Calculated properties

formula & space group & theory & calculated band gap [eV] & measured \\
\hline
orthorhombic SnHf3O8 & Cmmm & HSE06 & 4.6 & - \\
triclinic Sn3GeH4P4O12 & P1 & r2SCAN & 3.9 & - \\
monoclinic Zr4ZnSr23O32 & Cm & PBE0 & 5.7 & - \\
MnP-type CoAs & - & r2SCAN & 0.0 & band gap = 0 eV (metallic, no gap) \\
delafossite AlCuO2 & R-3m & HSE06 & 3.5 & - \\
cubic NaSbSe2 & Fd-3m & DD-r²SCANH with spin-orbit coupling & 1.6 & NaSbSe2 (Fm-3m): band gap = 1.3 eV (298 K, approximate) \\
cubic PbPtTh & F-43m & HSE06 & 0.6 & - \\
SrGa2Se4 & Cccm & r²SCAN+rVV10 & 2.2 & - \\
SnTa2F12 & P213 & r2SCAN & 5.2 & - \\
LaAsO4 & I41/a & HSE06 & 6.3 & - \\
tetragonal Li8Na2O5 & P4/nmm & evGW0 & 7.5 & - \\
monoclinic Bi3LiO3SICl & P21/m & r²SCAN+rVV10 & 1.2 & - \\